Computed values

Within GGA-PBE, stannite CFTS is found to have a volume of 20.1 Å³/atom. Experimentally, it has a volume of 19.91 Å³/atom (diffraction).